Computed values

## ZrPbPBr, sheet, +1.6% biaxial strain in its plane
DFT (PBE) results
computed Eg: 0.0 eV

## ScYO3 [P3m1]
HSEsol results
computed Eg: 5.3 eV
lab value: ScYO3 (phase not stated): band gap = 5.8 eV (film, co-sputtered on Ge)

## GeSi5 [I-4m2], -1% biaxial strain in the (110) plane
GFN1-xTB (tight binding) results
computed Eg: 0.4 eV

## InGaSSe, freestanding sheet, +0.5% biaxial strain in its plane
PBE0@PBE results
computed Eg: 3.0 eV

## SrSi₆N₈ [Imm2]
PBEsol+D3(BJ) results
computed Eg: 3.0 eV
lab value: band gap = 3.6 eV (powder, diffuse reflectance edge)

## 2H-zinc(II) selenide, +0.75% biaxial strain in the (0001) plane
HSE06@PBE results
computed Eg: 2.4 eV
lab value: unstrained ZnSe (wurtzite, P63mc): band gap = 2.8 eV (300 K, direct)

## cubic zinc telluride, +2.4% biaxial strain in the (001) plane, other dimensions held
PBE0@PBE results
computed Eg: 2.6 eV
lab value: unstrained ZnTe (sphalerite, F-43m): band gap = 2.25 eV (at Γ)

## MnCo₇ [P4/mmm], +4.5% uniaxial strain along [100]
DFT (PBEsol) results
computed Eg: 0.0 eV